PdNiGe2 (Pmc21) was studied in WC, where its N(E) within ~0.2 eV of EF equals 0.312 states/eV per atom.
Within rSCAN, a nanosheet of TiSTe (uniaxially strained in-plane by +0.75%, normal to a shortest lattice vector) is found to have a N(E) within ~0.2 eV of EF of 0.253 states/eV per atom.
Within WC, CsB2C6 (Amm2) (+1.6% uniaxial strain along [010], other dimensions held) (remark: doubtful: the k-mesh, or the interpolation on it, may be too coarse) is found to have a N(E) within ~0.2 eV of EF of 0.237 states/eV per atom.
Cu (Cmcm, orthorhombic) was studied in PBE, where its N(E) within ~0.2 eV of EF equals 0.281 states/eV per atom, its Fermi-surface average of vF equals 10.02 10⁵ m/s and its energy relative to the P63/mmc phase equals 134.4 meV atom⁻¹.
Within PBE, WAsBi (Pmn2_1, orthorhombic) (at the lattice parameters of WSbBi) (remark: doubtful: the cells may differ in a second way, such as a distortion that only some of them made, so their differences needn't come from the stated change) is found to have a N(E) within ~0.2 eV of EF of 0.471 states/eV per atom.
Within PBEsol, TiRu2NiSi4 (Pm) (remark: doubtful: the average over energy may be far from the value at the Fermi level itself, and can even change the other way) is found to have a N(E) within ~0.2 eV of EF of 0.475 states/eV per atom.
Within RPBE, CoCuSbP (P3m1, trigonal) ((11-20) in-plane biaxial strain of +2%, no out-of-plane cell relaxation) is found to have a N(E) within ~0.2 eV of EF of 0.569 states/eV per atom, a Fermi-surface average of vF of 4.610 10⁵ m/s, an E(ε) − E(0) of 7.998 meV atom⁻¹ and an avg. in-plane stress (+ = tension) of 3.640 GPa.
Within PW91, ordered Ti0.5Zr0.5N (P-6m2, hexagonal) (at the lattice parameters of HfZrN2) is found to have a N(E) within ~0.2 eV of EF of 0.342 states/eV per atom and a Fermi-surface average of vF of 3.662 10⁵ m/s.
TaMoAs2Cl2 (P-6m2, hexagonal) was studied in r²SCAN+rVV10, where its N(E) within ~0.2 eV of EF equals 0.608 states/eV per atom.
fluorite-type PtGa2 was studied in PBEsol, where its N(E) within ~0.2 eV of EF equals 0.375 states/eV per atom, its Fermi-surface average of vF equals 10.72 10⁵ m/s, its Hill shear modulus equals 24.02 GPa, its modulus of elasticity (Hill average) equals 67.93 GPa, its elastic stiffness coefficient c11 equals 155.1 GPa and its elastic stiffness coefficient c12 equals 120.8 GPa.
Hf3Nb3C4 (P3m1, trigonal) (5 GPa) was studied in PBE, where its N(E) within ~0.2 eV of EF equals 0.484 states/eV per atom.
WAl2 (Fm-3m) was studied in AM05, where its N(E) within ~0.2 eV of EF equals 1.118 states/eV per atom and its Fermi-surface average of vF equals 3.896 10⁵ m/s.
B1 InN was studied in PBEsol, where its N(E) within ~0.2 eV of EF equals 0.021 states/eV per atom.
Within optB86b-vdW, FePd3Ni3Al (P-4m2, tetragonal) is found to have a N(E) within ~0.2 eV of EF of 0.766 states/eV per atom, a spin polarization P close to the Fermi level of -41.30 % and a maximum atom-resolved spin moment of 3.047 μB.
Co2Ag2AlSb (P3m1, trigonal) was studied in LDA (remark: doubtful), where its N(E) within ~0.2 eV of EF equals 0.834 states/eV per atom.
MoReS4 (P-6m2, hexagonal) was studied in PBE, where its N(E) within ~0.2 eV of EF equals 0.562 states/eV per atom.
Fe3Mn (Pm-3m, cubic) was studied in LAK (remark: doubtful), where its N(E) within ~0.2 eV of EF equals 1.569 states/eV per atom and its Fermi-surface average of vF equals 2.809 10⁵ m/s.
MnPtAgSn (F-43m) (on the lattice of MnPtAgGe) was studied in PBEsol, where its N(E) within ~0.2 eV of EF equals 0.332 states/eV per atom, its Fermi-surface average of vF equals 6.667 10⁵ m/s, its spin polarization P close to the Fermi level equals -2.06 % and its maximum atom-resolved spin moment equals 3.525 μB.
Within PBEsol, ZrW3Si4 (Pmm2, orthorhombic) (under uniaxial strain of +1% in the [010] direction) is found to have a N(E) within ~0.2 eV of EF of 0.449 states/eV per atom, an E(ε) − E(0) of 0.752 meV atom⁻¹ and a σ (uniaxial, tension positive) of 1.449 GPa.
FePt (Pm-3m, cubic) was studied in r2SCAN (remark: not the ground state), where its N(E) within ~0.2 eV of EF equals 1.078 states/eV per atom, its spin polarization P close to the Fermi level equals -73.65 % and its maximum atom-resolved spin moment equals 3.308 μB. When FePt (chemically ordered) is measured, the ordered moment is 2.8 μB (for Fe, neutron diffraction).
GaBi (R-3m, rhombohedral) was studied in r²SCAN+SOC, where its N(E) within ~0.2 eV of EF equals 0.536 states/eV per atom and its energy relative to the CsCl-type phase equals 52.73 meV atom⁻¹.
AlCNi3 (Pm-3m, cubic) was studied in TPSS, where its N(E) within ~0.2 eV of EF equals 0.414 states/eV per atom.
LiRh (P-6m2, hexagonal) (-1% equibiaxial strain in (0001)) was studied in r2SCAN, where its N(E) within ~0.2 eV of EF equals 0.701 states/eV per atom, its Fermi-surface average of vF equals 4.754 10⁵ m/s, its E(ε) − E(0) equals 4.078 meV atom⁻¹ and its avg. in-plane stress (+ = tension) equals -4.580 GPa.
Within PBE, β-FeB (Pnma) (-2.25% biaxial strain in the (001) plane) is found to have a N(E) within ~0.2 eV of EF of 0.797 states/eV per atom, a spin polarization P close to the Fermi level of -72.45 %, a maximum atom-resolved spin moment of 1.213 μB and an avg. in-plane stress (+ = tension) of -11.77 GPa. Experimentally, unstrained FeB (Pnma) has an ordered moment of 1.1 μB (for Fe, 4 K, magnetisation).
Within PW91+SOC, a nanosheet of TiS2 is found to have a N(E) within ~0.2 eV of EF of 0.111 states/eV per atom.
Ta3W2C5 (I4/mmm, tetragonal) (+1.6% equibiaxial strain in (001)) was studied in PBE, where its N(E) within ~0.2 eV of EF equals 0.398 states/eV per atom, its E(ε) − E(0) equals 13.69 meV atom⁻¹ and its avg. in-plane stress (+ = tension) equals 11.90 GPa.
hexagonal close-packed Ni was studied in r2SCAN, where its N(E) within ~0.2 eV of EF equals 1.488 states/eV per atom, its Fermi-surface average of vF equals 2.771 10⁵ m/s, its spin polarization P close to the Fermi level equals -80.94 % and its maximum atom-resolved spin moment equals 0.813 μB. As measured, Ni (Fm-3m) has an ordered moment of 0.6 μB (for Ni, reduced to saturation at 0 K).
Zr2TiPdSi4 (Pm, monoclinic) (-2.4% equibiaxial strain in (010)) was studied in r2SCAN, where its N(E) within ~0.2 eV of EF equals 0.421 states/eV per atom, its E(ε) − E(0) equals 11.28 meV atom⁻¹ and its avg. in-plane stress (+ = tension) equals -4.768 GPa.
TaMoSTe3 (P3m1, trigonal) (under uniaxial strain of -2.4% in the [1-100] direction) was studied in rev-vdW-DF2, where its N(E) within ~0.2 eV of EF equals 0.612 states/eV per atom, its E(ε) − E(0) equals 5.592 meV atom⁻¹ and its σ (uniaxial, tension positive) equals -2.988 GPa.
A sheet of Cu2Sb2Se5 was studied in WC, where its N(E) within ~0.2 eV of EF equals 0.627 states/eV per atom.
Within PBE, FeNiGe2 (Pmc2_1, orthorhombic) ((001) in-plane biaxial strain of -2.25%, no out-of-plane cell relaxation) is found to have a N(E) within ~0.2 eV of EF of 0.713 states/eV per atom, a spin polarization P close to the Fermi level of -48.13 %, a maximum atom-resolved spin moment of 0.975 μB, an E(ε) − E(0) of 12.79 meV atom⁻¹ and an avg. in-plane stress (+ = tension) of -7.077 GPa.
Within PBE, NbMo2CN2 (P-6m2, hexagonal) is found to have a N(E) within ~0.2 eV of EF of 0.291 states/eV per atom.